Crystal	Space group	System	Method	Calculated bandgap [eV]	experiment
orthorhombic Li2VNbO6	Amm2, No. 38	same cell size and shape as Li2TaNbO6	r2SCAN0	4.87	-
AlN	Fm-3m	-	PBE+D3	4.58	AlN (hexagonal): band gap = 6.2 eV (300 K, direct)
K	Im-3m	-	GGA-PBEsol	0.00	band gap = 0 eV (bcc, a metal, no gap)
hexagonal Lu2SSe2	P-6m2, No. 187	same cell size and shape as Y2SSe2	revPBE	1.18	-
Ge3Si3N8	Imm2	-1.5% uniaxial strain along [100]	r2SCAN+D3(BJ)	2.65	-
monoclinic Si5GeN8	Cc, No. 9	uniaxial [100] strain of -2.4%	HSE06@PBE	5.87	-
orthorhombic SnSi3Ge4	Amm2, No. 38	under 4 GPa	rSCAN	0.20	-
stannite Cu2CdSnSe4	I-42m	at 4 GPa	HSE	0.44	Cu2CdSnSe4 (stannite, I-42m) at ambient pressure: band gap = 0.9 eV (298 K)
beta-NaS	P63/mmc	-0.5% uniaxial strain along [0001]	PBE+D3(BJ)	1.28	-
tetragonal calcium titanium trioxide	I4/mcm, No. 140	under biaxial strain of +2.4% in the (001) plane	GGA-PBEsol	2.25	CaTiO3 (Pnma): band gap = 3.4 eV (n-type)
orthorhombic Mo3Ir	Pmm2, No. 25	-	revPBE	0.00	Mo3Ir (Pm-3n): band gap = 0 eV (a metal, no gap)
trigonal Hf2TiO6	P-3m1, No. 164	-	GW (G0W0 from PBE)	3.41	-
monoclinic In2ScAlN4	Cm, No. 8	-	r2SCAN+rVV10	1.66	-
tetragonal LuYAl2O6	P4/mmm, No. 123	-	r²SCAN	3.51	-
GaN (gallium mononitride)	-	-	PBEsol+D3(BJ)	1.92	band gap = 3.5 eV (wurtzite)
CuCl	I41/amd	-	MS2	1.30	CuCl (F-43m): band gap = 3.4 eV (direct)